DFT results

Within hybrid DFT (HSE06), ordered Sc0.5In0.5N (P4/mmm, #123) is found to have a calculated band gap E_g of 1.70 eV.
ZrV4N5 (Immm, #71) (+2.4% uniaxial strain along [100]) was studied in DFT (r2SCAN), where its distance from N to its farthest first-shell neighbor equals 2.277 Å and its ⟨ε_⊥⟩ equals -0.690 %.
Ba3Ir2MnO9 (P63/mmc, #194) was studied in PBE+U, where its highest spin moment of any atom equals 4.520 μ_B.
MgZn2SSe2 (P-3m1, #164) was studied in DFT (LDA), where its E_f equals -0.74 eV/atom.
Within r2SCAN+rVV10, NbPtTe4 (P2/m) is found to have a cell volume per atom of 27.4 Å^3/atom.
Within DFT-PBEsol, Hg2STe (P-4m2) (+1.5% uniaxial strain along [001], other dimensions held) is found to have an energy relative to the unstrained structure of 0.970 meV atom⁻¹ and a σ (uniaxial, tension positive) of 0.880 GPa.
Within DFT-PBE, Ni2AuIn3 (Cccm) (at 7.5 GPa) is found to have a density of states within about 0.4 eV of the Fermi energy of 0.418 states/eV per atom.
Within DFT-PBE, La2PtPdBi2 (R3m) is found to have an E_f of -0.98 eV/atom.
Within PBE+D3(BJ), ZrSnO4 (P-3m1, #164) (-1.5% biaxial strain in the (0001) plane) is found to have a lattice parameter a of 3.198 Å, a c-axis lattice parameter of 9.227 Å, a density of 5.567 g cm⁻³, an average nearest-neighbor distance of 2.104 Å, a shortest Sn nearest-neighbour distance of 2.111 Å and a distance from Sn to its farthest first-shell neighbor of 2.111 Å.
Within DFT (LDA), wurtzite Si0.5Ge0.5 (P63mc, #186) is found to have a calculated minimum direct energy gap of 0.245 eV.
Within DFT-PBE, CoZr3Ni2Si3 (P3m1) (-3% biaxial strain in the (0001) plane, other dimensions held) is found to have an average nearest-neighbor distance of 2.418 Å, a shortest Si nearest-neighbour distance of 2.352 Å and a distance from Si to its farthest first-shell neighbor of 2.853 Å.
Within rev-vdW-DF2, LiSn2Si4 (Amm2, #38) is found to have a density of 4.040 g cm⁻³, an average nearest-neighbor distance of 2.498 Å, a lattice parameter a of 2.887 Å, a length of lattice vector b of 6.602 Å, a c-axis lattice parameter of 15.38 Å and an average distance from the Si site to its 2 nearest neighbors of 2.352 Å.
Fe4RhCo3 (P4/mmm) (-3.6% biaxial strain in the (001) plane) was studied in DFT-PBEsol, where its cell volume per atom equals 11.3 Å^3/atom.
Within DFT-PBEsol, Na3Fe3NiO8 (R-3m, #166) (+0.8% biaxial strain in the (0001) plane) (remark: doubtful) is found to have an out-of-plane strain normal to (0001) of -0.574 %.
Within DFT-PBE, ZnTiIr2 (Fm-3m, #225) (-1.6% biaxial strain in the (111) plane) is found to have a lattice parameter a of 6.086 Å, a density of 14.67 g cm⁻³, an average nearest-neighbor distance of 2.619 Å, a shortest Ti nearest-neighbour distance of 2.618 Å, a distance from Ti to its farthest first-shell neighbor of 2.686 Å and an out-of-plane strain normal to (111) of 1.182 %.
GeSi2N4 (Pm) (+1% uniaxial strain along [010]) was studied in DFT-PBE, where its calculated band gap E_g equals 3.39 eV.
Within hybrid DFT (HSE06), V2STe2 (P3m1, #156) is found to have a highest spin moment of any atom of 1.855 μ_B.
Within DFT (LDA), ordered GeS0.5Se0.5 (Pmn21, #31) (remark: without LO-TO splitting) is found to have a top zone-centre optical mode of 285 cm⁻¹.
Within DFT-PBE, hcp Mg (P63/mmc) (-2.4% biaxial strain in the (11-20) plane) is found to have a calculated band gap E_g of 0.00 eV. Experimentally, unstrained Mg (hex, P63/mmc) has a band gap of 0 eV (a metal, no gap).
ordered Ba0.5Sr0.5TiO3 (Amm2, #38) was studied in GW (G₀W₀@PBE), where its calculated minimum direct energy gap equals 3.514 eV. Experiment gives Ba0.5Sr0.5TiO3 (alloy, Pm-3m) a smallest direct gap of 3.96 eV (film, optical transmittance).
Tl6FeO4 (P63mc, #186) was studied in PBE+U, where its E_f equals -0.88 eV/atom.
Fe2Pt3Co3 (P-4m2, #115) was studied in DFT-PBE, where its density of states within about 0.2 eV of the Fermi energy equals 0.814 states/eV per atom, its spin polarization around the Fermi energy equals -55.30 % and its highest spin moment of any atom equals 2.987 μ_B.
ordered Ga1.5Al0.5O3 (Cm, #8) (at 9 GPa) was studied in DFT-PBEsol, where its cell volume per atom equals 9.8 Å^3/atom.
cassiterite (SnO2) (+1% biaxial strain in the (001) plane) was studied in PBE+D3(BJ), where its energy relative to the unstrained structure equals 2.006 meV atom⁻¹ and its mean biaxial stress (tension positive) equals 2.514 GPa.
LiCuBr2 (P-4m2, #115) (+1.5% biaxial strain in the (001) plane) was studied in PBE+D3(BJ), where its cell volume per atom equals 21.9 Å^3/atom.
Within DFT-PBEsol, SrFe2P4O14 (P-1, #2) (+3% biaxial strain in the (001) plane, other dimensions held) (remark: not the ground state) is found to have an average nearest-neighbor distance of 1.629 Å, a shortest Fe nearest-neighbour distance of 1.963 Å and a distance from Fe to its farthest first-shell neighbor of 2.179 Å.
In2GaP2As (P3m1, #156) was studied in DFT-PBEsol, where its cell volume per atom equals 24.5 Å^3/atom.
Within PET-OMAD-S (machine-learned potential), LiInSe2 (P4/mmm, #123) is found to have a cell volume per atom of 21.0 Å^3/atom.
Within DFT-PBEsol, ordered Hf0.4Ti0.6N (I4/mmm, #139) (+2.25% uniaxial strain along [100]) is found to have a density of states within about 0.2 eV of the Fermi energy of 0.378 states/eV per atom, an energy relative to the unstrained structure of 6.753 meV atom⁻¹ and a σ (uniaxial, tension positive) of 9.315 GPa.
Within DFT-PBEsol, NaBaBi (P-62m, #189) (+1.5% biaxial strain in the (0001) plane) is found to have a lattice parameter a of 8.688 Å, a c-axis lattice parameter of 5.054 Å, a density of 5.568 g cm⁻³, an average nearest-neighbor distance of 3.412 Å, a shortest Bi nearest-neighbour distance of 3.285 Å and a distance from Bi to its farthest first-shell neighbor of 3.635 Å. Experimentally, unstrained NaBaBi (P-62m) has a = 8.591, c = 5.091 Å (diffraction).
Within DFT (r2SCAN), MnZnO3 (R32) (-1.5% biaxial strain in the (0001) plane) is found to have a calculated band gap E_g of 1.82 eV.
A sheet of TlI was studied in DFT-PBEsol, where its average electron effective mass equals 0.23 mₑ.